Calculated properties

Within DFT-PBEsol, K2H4CoS2O10 (space group #2) is found to have an E_form of -1.49 eV per atom.
Within PBEsol+DMFT, B2 NiHf (space group #221) is found to have a largest long-lived d-shell local moment in the paramagnetic state of 0.065 μ_B, a largest instantaneous d-shell magnetic moment of 1.054 μ_B and a quasiparticle mass enhancement of 1.152.
Within PET-OMat-S (machine-learned potential), FePt2Ga (space group #139) (uniaxial strain ε = +1% along [001]) is found to have a ΔE vs. the undeformed cell of 0.694 meV per atom and an axial stress under uniaxial loading (tensile positive) of 1.583 GPa.
Within MACE-MPA-0 (machine-learned potential), TiZnSn (space group #194) is found to have an E_form of -0.10 eV per atom.
Within MGGAC, Ba2Ru3O8 (space group #12) is found to have a mean density of states in a window of roughly ±0.4 eV centred on EF of 0.606 states/eV per atom.
Within DFT-PBEsol, Cs2BaPb2Te4 (space group #12) is found to have a volume per atom of 42.4 Å³/atom.
C4Cl4S3 (space group #2) (+0.75% (001) biaxial strain) was studied in HSE06+D3, where its longest Cl bond length in the first coordination shell equals 2.034 angstrom and its out-of-plane strain ε⊥ for the (001) orientation equals -0.372 %.
Ag2Sb2MnSe6 (space group #12) was studied in DFT (r2SCAN), where its E_form equals -0.33 eV per atom.
Within DFT (LDA), NiAuSn8 (space group C222) (remark: doubtful: it includes the strain energy of another functional's geometry) is found to have an E_form of -0.12 eV per atom.
Ag2HfSe3 (space group #36) was studied in MACE-MPA-0 (machine-learned potential) (remark: without LO-TO splitting), where its highest phonon wavenumber at q = 0 (without LO–TO splitting) equals 234 cm⁻¹.
Within hybrid DFT (HSE06), K2CuCl3 (space group #139) is found to have a computed electronic band gap of 3.15 eV.
Ta12Cu3Ni (space group #139) was studied in MACE-MPA-0 (machine-learned potential), where its E_form equals 0.06 eV per atom.
Within DFT (r2SCAN), ScTiCu2Si2 (space group #11) (in the unit cell of ZrScCu2Si2) is found to have a mean density of states in a window of roughly ±0.4 eV centred on EF of 0.505 states/eV per atom.
Lu3O4At (space group #123) was studied in DFT (r2SCAN), where its absorption edge at α = 10 μm⁻¹ equals 3.691 eV, its optical reflectivity at a wavelength of 589 nm equals 16.52 %, its real refractive index (589 nm) equals 2.370, its extinction coefficient k at 589 nm equals 0.001, its real refractive index (193 nm) equals 2.345 and its extinction coefficient k at 193 nm equals 0.986.
ZrScTi2Ni8Ga4 (space group I4/mmm) was studied in DFT-PBEsol, where its volume per atom equals 12.9 Å³/atom.
Sr3Al3Ge2TaO14 (space group #150) was studied in DFT-PBEsol, where its me* equals 0.45 m0.
Ba2Ca2Hg4BiSb3 (space group #8) was studied in DFT (r2SCAN), where its mean density of states in a window of roughly ±0.4 eV centred on EF equals 0.311 states/eV per atom.
Within SG4, MgBe3SeTe3 (space group R3m) is found to have an E_form of -0.50 eV per atom.
Experiment gives C14H8Se2 (Pbca) at ambient pressure a volume of 11.95 Å³/atom (293 K, diffraction). C14H8Se2 (space group #61) (at 1 GPa) was studied in HSE06+D3, where its volume per atom equals 10.9 Å³/atom.
K2InH5 (space group #123) was studied in DFT-PBEsol, where its volume per atom equals 17.2 Å³/atom.
Within OFR2, TaWSi (space group #189) is found to have an E_form of -0.41 eV per atom.
Ag2ZnSi2 (space group #12) was studied in DFT (r2SCAN), where its E_form equals 0.30 eV per atom.
Within rev-vdW-DF2, InGa7Se7S (space group #156) is found to have a computed Eg (direct) of 0.631 eV.
L12 NbRu3 (space group #221) (uniaxial strain ε = +2.4% along [110]) was studied in DFT (r2SCAN), where its mean density of states in a window of roughly ±0.2 eV centred on EF equals 1.100 states/eV per atom, its mean Fermi speed equals 4.821 10⁵ m/s and its axial stress under uniaxial loading (tensile positive) equals 7.595 GPa.
Li3PSe4 (space group #31) (-2.4% biaxial (010) strain at constant perpendicular cell length) was studied in DFT-PBEsol (remark: doubtful: two programs disagree under PBEsol), where its ΔE vs. the undeformed cell equals 5.114 meV per atom.
kesterite Cu2ZnSnS4 (uniaxial strain ε = -1.2% along [110]) was studied in DFT (r2SCAN), where its ΔE vs. the undeformed cell equals 0.869 meV per atom and its axial stress under uniaxial loading (tensile positive) equals -1.074 GPa.
Within DFT (r2SCAN), MoNiCuAl (space group #99) (-1% (100) biaxial strain) is found to have a computed electronic band gap of 0.00 eV.
Within DFT (LDA), β-MnO2 (space group #136) (-0.75% (001) biaxial strain) is found to have a magnetization M of 0.00 μB/atom.
Within OFR2, BaCa2NP (space group #123) (at 1.5 GPa) is found to have a volume per atom of 23.4 Å³/atom.
RuF2I2 (space group #65) was studied in DFT-PBEsol (remark: not the ground state), where its magnetization M equals 0.04 μB/atom.
cubic LaMn7O12 (at 2 GPa) was studied in PBEsol+DMFT, where its largest long-lived d-shell local moment in the paramagnetic state equals 3.957 μ_B and its largest instantaneous d-shell magnetic moment equals 4.035 μ_B.
IrPt4Al5 (space group P4/mmm) (on the lattice of IrCo4Al5) was studied in HSEsol, where its computed electronic band gap equals 0.00 eV.